Benchmark for Sr3UO2(TeO3)4 (C2/c)

Volume. Calculations give 17.59 Å³/atom with DFT (r2SCAN). In the lab it is 17.24 Å³/atom (193 K, diffraction).